Task: estimate the vdW-DF3-opt2 result for Sr substituting for La (site 1 of 2) in LaAlGe in P63/mmc (1 in 12).
Answer: density of states within about 0.4 eV of the Fermi energy 0.377 states/eV per atom

Q: What does DFT-PBEsol give for Ti3Rh3Pt3CuPd2 in P-1?
A: The bulk modulus B is 241 GPa.

Task: estimate the DFT-PBEsol result for ZrGe (zirconium germanide) in Cmcm.
Answer: mean atomic volume 18 Å3/atom

Task: estimate the DFT-PBEsol result for Cr substituting for Ti in TiCu2Al in Fm-3m (1 in 8).
Answer: density of states within about 0.4 eV of the Fermi energy 0.468 states/eV per atom, spin polarisation of the electronic states near the Fermi level 15.95 %, net μ_spin per cell 3.266 μB and maximum local spin moment 2.998 μB

Q: What does DFT-r2SCAN give for intermetallic PdPt19Al12 in Cm?
A: The density of states within about 0.4 eV of the Fermi energy is 0.276 states/eV per atom.

Q: What does DFT-HSE06 give for Zn4Al3 in P63/m?
A: The calculated band gap is 0.0 eV.

Task: estimate the DFT-r2SCAN result for a neutral barium-on-strontium antisite (BaSr) in intermetallic BaSr4Ca4 in I4/mmm (27 atoms/cell).
Answer: average outward movement of the atoms coordinating the defect site 0.024 Å and largest host-atom relaxation distance 0.044 Å

Q: What does DFT-r2SCAN give for the neutral selenium vacancy (VSe) (site 1 of 2) in Tl2Cu2SnSe4 (thallium copper tin selenide) in Fmm2 (36 atoms/cell)?
A: The average outward movement of the atoms coordinating the defect site is 0.301 Å and the largest host-atom relaxation distance is 0.784 Å.

Task: estimate the DFT-r2SCAN result for substitutional zinc on the manganese site (ZnMn) (site 2 of 2) in Rb2Mn3O4 (rubidium manganese oxide) in P-1 (1-in-12 replacement) (remark: not the ground state).
Answer: net μ_spin per cell 55 μB and maximum local spin moment 4.175 μB

Task: estimate the optB88-vdW result for V substituting for W in WMoSe2Te2 in P-3m1 (1 in 6) (remark: doubtful).
Answer: net μ_spin per cell 0.197 μB and maximum local spin moment 0.097 μB

Q: What does PET-OMat-S (machine-learned potential) give for thortveitite-type Mn2V2O7?
A: The mean atomic volume is 13 Å3/atom.
Experimentally, it has a volume of 12.85 Å³/atom (diffraction).

Task: estimate the DFT (LDA) result for the neutral indium vacancy (VIn) in K3InBr4 (potassium indium bromide) in I4/mmm (relative to the pure elements, supercell of 32 atoms) (remark: doubtful: it includes the strain energy of another functional's geometry).
Answer: formation energy 1.0 eV

Task: estimate the DFT-PBEsol result for intermetallic MgY2Zn4 in C2/m.
Answer: ΔE_f -0.3 eV atom⁻¹

Task: estimate the DFT-r2SCAN result for the (11-20) face of MgLa2MnO6 (magnesium lanthanum manganese oxide) in R-3 (thickness t = 5.5 Å).
Answer: magnetization M 0.3 μB/atom

Task: estimate the DFT-r2SCAN result for substitutional carbon on the silicon site (CSi) in Ge5Si in P31m (1-in-6 replacement).
Answer: a 6.813 Å, unit-cell parameter c 6.468 Å, mean dopant-site bond length (CN = 4) 2.071 Å and volume change per atom -2.767 %

Task: estimate the DFT-r2SCAN result for a neutral magnesium-on-indium antisite (MgIn) in intermetallic MgIr2In in Fm-3m (relative to the pure elements, supercell of 32 atoms) (remark: doubtful).
Answer: formation energy 0.0 eV

Q: What does MS-B86bl give for a neutral Sr interstitial in SrRh2O6 in P-31m (27-atom cell, from the pure elements) (remark: doubtful: it includes the strain energy of another functional's geometry)?
A: The formation energy is -3.6 eV.

Q: What does DFT (LDA) give for the MgTl2SiTe4(100) surface in I-42m (thickness t = 12.5 Å) (remark: doubtful: it includes the strain energy of another functional's geometry)?
A: The surface energy per unit area is 0.3 J/m².

Task: estimate the DFT-PBEsol result for the neutral nickel vacancy (VNi) in intermetallic Ti3Mo2Ni in P4/mmm (relative to the pure elements, supercell of 24 atoms).
Answer: formation energy 2.3 eV

Task: estimate the DFT-PBEsol result for the neutral tin vacancy (VSn) in intermetallic Ni3InSn2 in P6/mmm (36 atoms/cell).
Answer: density of states within about 0.4 eV of the Fermi energy 0.471 states/eV per atom

Task: estimate the SevenNet-l3i5+D3(BJ) (machine-learned potential) result for HfP2O6F2 in P-3m1.
Answer: lowest zone-centre optic mode frequency (negative when imaginary) 45.12 cm^-1

Task: estimate the DFT-PBEsol result for a thin film exposing the (110) face of InMnI3 (indium manganese iodide) (with a thickness of about 8 Å, orientation given in the ordered crystal's own axes) (remark: not the ground state).
Answer: electron affinity (EA) 4.5 eV

Task: estimate the DFT-HSE06 result for the Sc2GeTe4(001) surface in P-1 (thickness t = 19.2 Å).
Answer: calculated band gap 0.7 eV

Q: What does MACE-MPA-0 (machine-learned potential) give for Zr5SeO7 in R3m (remark: doubtful: it relaxed to a cell whose proportions differ from the given one's by over 8%)?
A: The polycrystalline transverse sound velocity is 2.854 km s⁻¹ and the Debye temperature (elastic) is 390.7 K.

Task: estimate the DFT-r2SCAN result for substitutional oxygen on the phosphorus site (OP) in ZnSnPSb in I212121 (1-in-8 replacement).
Answer: ΔE_sub -0.4 eV

Task: estimate the rVV10 result for the intermetallic BaMgPt2Al(100) surface in I-4m2 (thickness t = 8.6 Å).
Answer: electron work function 3.5 eV

Task: estimate the DFT-HSE06 result for substitutional barium on the potassium site (BaK) in KLa2TaO6 (potassium lanthanum tantalum oxide) in R3 (1-in-4 replacement).
Answer: calculated largest energy gap near the Fermi level 3.966 eV, calculated occupied-unoccupied gap 0.844 eV, net μ_spin per cell 1 μB and maximum local spin moment 0.293 μB

Task: estimate the r²SCAN+rVV10 result for a neutral titanium self-interstitial (Ti_i) in TiSnPtS6 (titanium tin platinum sulfide) in Cm (27 atoms/cell).
Answer: largest host-atom relaxation distance 0.402 Å

Q: What does r²SCAN+rVV10 give for the intermetallic IrPtSn4(101) surface in P4/mmm (thickness t = 11.1 Å)?
A: The surface energy per unit area is 0.9 J/m².

Q: What does DFT-PBEsol give for substitutional tantalum on the titanium site (TaTi) in L12 TiAl3 in Pm-3m (1-in-8 replacement) (remark: doubtful)?
A: The ΔE_sub is 0.9 eV.

Q: What does DFT-HSE06 give for the (010) face of Ag3MnF7 (silver manganese fluoride) in Cm (thickness t = 3.5 Å) (remark: doubtful: this k-mesh is coarse for a metal)?
A: The ionization potential is 7.6 eV.

Task: estimate the HSEsol result for the (110) surface of Fe6PtPdNi2 in P4mm (5.6 Å film).
Answer: magnetization M 2.1 μB/atom